formula & symmetry & case & theory & computed band gap [eV] & observed \\
\hline
monoclinic scandium tantalate & P21, no. 4 & +1.5% biaxial strain parallel to (100) & HSE & 4.63 & - \\
rhombohedral InTlGeCl3I3 & R3m, no. 160 & -3% biaxial strain parallel to (0001) & LDA & 0.00 & - \\
Sr2AuN & Cmcm & - & r²SCAN & 0.00 & - \\
tin dioxide & - & two-dimensional crystal & HSE & 4.46 & - \\
hexagonal Ir3Ru7 & P-6m2, no. 187 & - & GGA-PBE & 0.00 & - \\
hexagonal NbRuCN & P-6m2, no. 187 & - & WC & 0.00 & - \\
hexagonal W5Ge3 & P63/mcm, no. 193 & +1% biaxial strain parallel to (10-10) & GGA-PBE & 0.00 & - \\
B3 aluminum antimonide & - & - & HSE & 1.71 & band gap = 1.65 eV (300 K) \\
Li2O & Pn-3m & - & GGA-PBE & 2.71 & Li2O (Fm-3m): band gap = 8.0 eV \\
tetragonal SnHfO4 & P-4m2, no. 115 & - & HSE06@PBE & 3.14 & - \\
GeO2 & I41/amd & - & GGA-PBE & 2.02 & GeO2 (rutile, P42/mnm): band gap = 4.68 eV \\
antifluorite Na2S & Fm-3m & - & LDA & 2.42 & - \\